According to PET-OMat-S (machine-learned potential), RuAg6Pd2 in Immm has a compression modulus of 116 GPa.

At the optB88-vdW level, WTa3Te8 in P-6m2 shows a density of states N(E) averaged over approximately EF ± 0.4 eV of 0.584 states/eV per atom.

According to DFT-PBEsol, D0a Ni3Nb has a density of states N(E) averaged over approximately EF ± 0.2 eV of 0.650 states/eV per atom.

According to PBEsol+DMFT, Ni2Pt2Co3Mn in P-4m2 (at p = 8 GPa) has a largest lasting magnetic moment of any d shell in the paramagnetic regime of 3.534 μ_B and a largest instantaneous d-electron local moment of 3.708 μ_B.

According to SevenNet-0 (machine-learned potential), ordered Fe3Ga0.5In0.5 in P4/mmm (cell parameters taken from Fe6GaAl) has a compression modulus of 183 GPa.

At the DFT-PBEsol level, ZnCdSr2O2Se2 in P3m1 (cell parameters taken from Sr2CdZnO2S2) shows a hole eff. mass (directional harmonic avg.) of 0.428 m_0, a GH of 28.27 GPa, a polycrystalline Young's modulus (Hill) of 76.14 GPa, a C11 of 128.8 GPa and a C12 of 75.78 GPa.

At the MACE-MPA-0 (machine-learned potential) level, ordered AlAs0.5Sb0.5 in Aem2 shows a lowest ω_opt(Γ) (< 0 if imaginary) of 59.91 cm⁻¹.

According to DFT-HSE06, Ca2CdSbBi in Cmc21 has a calculated band gap Eg of 0.62 eV.

At the DFT-HSE06 level, V2CSb in P63/mmc (+3% (0001) biaxial strain) shows a calculated band gap Eg of 0.00 eV.

At the rSCAN level, HfRb4Se4 in I-42m (cell parameters taken from Rb4HfS4) shows a calculated lowest direct band-gap energy E_dir of 2.759 eV.

According to DFT-r2SCAN, L12-ordered Cu3Ag (remark: without LO-TO splitting) has a highest optical phonon frequency at Γ of 224 cm⁻¹.

At the DFT (LDA) level, AlSrGeH in P3m1 shows a calculated band gap Eg of 0.49 eV.

At the DFT-PBEsol level, BP in P42/mnm shows an atomic volume of 12.2 Å³/atom. As measured, BP (F-43m) has a volume of 11.68 Å³/atom (diffraction).

At the DFT-r2SCAN level, FeLuNSe in P4/mmm (remark: not the ground state; doubtful: the run may have ended in a false, metastable or unconverged electronic or spin state) shows a density of states N(E) averaged over approximately EF ± 0.2 eV of 0.704 states/eV per atom, a Fermi velocity averaged over the Fermi surface of 2.457 10⁵ m/s and an electron spin polarization in an energy window around EF of -76.81 %.

According to DFT-r2SCAN, ScAl2Ga2N5 in C2 has an energy measured from that of the Imm2 ordering with an unlike-pair fraction of 40% of 3.538 meV per atom.

At the DFT-r2SCAN level, CdAg2SiS3Te in P1 shows an atomic volume of 24.4 Å³/atom.

At the r2SCAN-L level, Pt2UGe2 in I4/mmm (remark: doubtful: it includes the strain energy of another functional's geometry) shows a ΔHf of -0.55 eV atom⁻¹.

According to DFT-r2SCAN, Ni5V in Cmmm (+3% [001] uniaxial strain) has a lattice parameter a of 3.467 Å, a b lattice parameter of 10.29 Å, a unit-cell parameter c of 3.639 Å, a density of 8.806 g/cm3, a mean nearest-neighbor separation of 2.424 Å and a min. Ni–1NN distance of 2.412 Å.

According to rVV10, NbTi2Te6 in C2/m has a ΔHf of -0.53 eV atom⁻¹.

At the DFT-HSE06 level, La2InTe in R-3m shows an atomic volume of 34.6 Å³/atom.

At the DFT-HSE06 level, A15 Fe shows a magnetization M of 2.97 μ_B/atom. Measurements on Fe (Im-3m) find a saturation moment per atom of 2.22 μB (magnetization).

According to DFT-r2SCAN, ZrTiSi in I4/mmm has an atomic volume of 17.6 Å³/atom.

At the SevenNet-0+D3(BJ) (machine-learned potential) level, Al3Ga4As7 in P1 shows an atomic volume of 22.8 Å³/atom.

According to DFT-HSE06, Ga2SiSe in I-42d (shear strain of +4.5% between the [100] and [001] directions) has a strong-absorption onset (α = 10 μm⁻¹) of 2.478 eV, an optical reflectance for 589 nm light of 33.18 %, a n at 589 nm of 3.709, an optical constant k at λ = 589 nm of 0.170, a n at 193 nm of 1.764 and an optical constant k at λ = 193 nm of 2.646.